First-principles data

| formula | space group | case | theory | remark | result | lab value |
|---|---|---|---|---|---|---|
| PbGeCSi | R3m, no. 160 | (11-20)-oriented surface, 5.7 Å thick film | PBEsol | - | electron work function 4.61 eV | - |
| GaAlO3 | R-3, no. 148 | (11-20)-oriented surface, 4.9 Å thick film | HSE06@PBE | - | VBM depth below vacuum 8.13 eV | - |
| GeSi5 | Imm2, no. 44 | (010)-oriented surface, hydrogen-terminated film, 17.4 Å thick | PBEsol | - | excess energy per unit surface area vs. the bulk and free H2 molecules 0.182 J/m2 | - |
| ScAl3O6 | R3, no. 146 | germanium on the scandium site, 1 out of 4 | PBEsol | - | a-axis lattice constant 4.919 Å; cell length c 13.23 Å; mean distance between the dopant and its 6 nearest neighbours 2.113 Å; relative change in mean atomic volume -0.045 % | - |
| MgZn3O4 | Amm2, no. 38 | (010)-oriented surface, 7.7 Å thick film | LDA | doubtful: the cell's symmetry or starting geometry may have kept it from a lower structure | ⟨dNN⟩ 1.870 Å; distance between the top and bottom atomic planes of the slab 6.798 Å; shortest interatomic distance 1.827 Å | - |
| Ge2PbC3 | P3m1 | B substituting for Ge (site 2 of 2), 1 in 8 | r²SCAN | - | a-axis lattice constant 3.338 Å; cell length c 8.582 Å; mean distance between the dopant and its 3 nearest neighbours 1.803 Å; relative change in mean atomic volume -4.279 % | - |
| MnFeNi6 | Fm-3m, no. 225 | - | PBEsol | - | a-axis lattice constant 6.997 Å | - |
| titanium(IV) telluride | Fd-3m, no. 227 | - | PET-OMat-S (machine-learned potential) | - | ΔHf -0.67 eV/atom | TiTe2 (P-3m1): formation enthalpy -50.9 kcal/mol |
| NaPt2Se3 | P63mc | - | r²SCANh | - | computed width of the largest electronic gap close to EF 1.693 eV; computed HOMO-LUMO gap 1.693 eV | - |
| AuAlSn2 | P-3m1, no. 164 | (11-20)-oriented surface, 6.8 Å thick film | PBEsol | - | E_surf 0.70 J/m2 | - |
| TaSnS4 | P2/m | sheet, 1 layer | r²SCAN+D3(BJ) | - | ⟨dNN⟩ 2.488 Å; out-of-plane distance between the outermost atoms 2.860 Å; a-axis lattice constant 3.525 Å; lattice parameter b 6.461 Å | - |
| GaAlP2 | R3m, no. 160 | neutral phosphorus monovacancy (next to 3 Al and 1 Ga), 28-atom simulation cell | PBEsol | - | mean radial displacement of the defect's first coordination shell (positive outward) -0.224 Å; largest displacement of a host atom 0.248 Å | - |
| NaBeAs | P6_3/mmc, no. 194 | (11-20)-oriented surface, 5.7 Å thick film | SCAN | doubtful: it includes the strain energy of another functional's geometry | E_surf 0.96 J/m2 | - |
| copper indium ditelluride | P3m1, no. 156 | (11-20)-oriented surface, 8.8 Å thick film | HSE06 | - | computed smallest valence-to-conduction band gap at the same k-point 0.943 eV | bulk CuInTe2 (I-42d): band gap 0.95 eV |
| Cs4TlIn3I8 | P-3m1, no. 164 | - | HSE06@PBE | - | computed bandgap energy 3.06 eV | - |
| TiV3CoPd3Si4 | Pm, no. 6 | - | SevenNet-l3i5 (machine-learned potential) | - | mean atomic volume 13.9 Å^3/atom | - |
| Al4PAs2Sb | P3m1 | (11-20) surface, 10.2 Å film | vdW-DF-cx | - | CBM depth below vacuum 3.76 eV | - |
| GaBP2 | P-4m2 | - | PBEsol | - | density ρ 3.810 g/cm^3; ⟨dNN⟩ 2.106 Å; mean Ga–neighbor distance (4 nearest neighbors) 2.293 Å; mean B–neighbor distance (4 nearest neighbors) 2.043 Å | - |
| Rh2O3(III)-type diindium trioxide | - | neutral oxygen self-interstitial, O-rich case, periodic cell with 40 atoms | r²SCAN | - | energy of formation 1.81 eV | - |
| thortveitite-type magnesium diarsenate | - | (110)-oriented surface, 15.5 Å thick film | PBE | - | VBM depth below vacuum 7.60 eV | - |
| Ga5AlP3Sb3 | P3m1, no. 156 | - | PET-OMat-S (machine-learned potential) | - | elastic stiffness coefficient c44 26.63 GPa; ν_VRH 0.264; empirically estimated Vickers hardness 4.720 GPa | - |
| θ-aluminum(III) oxide | - | (001)-oriented surface, 10.9 Å thick film | rigid-ion Morse (force field) | - | E_surf 2.45 J/m2 | Al2O3 (phase not stated): mean surface energy 0.905 J/m² (polycrystal) |
| ScInN2 | Pmmn, no. 59 | (010)-oriented surface, 6.8 Å thick film | PET-MAD-S 1.6 (machine-learned potential) | - | E_surf 1.13 J/m2 | - |
| Ge5SSeTe3 | Cm | - | SevenNet-l3i5 (machine-learned potential) | - | lowest optical-branch frequency at the BZ center (negative for an imaginary mode) 37.01 cm⁻¹ | - |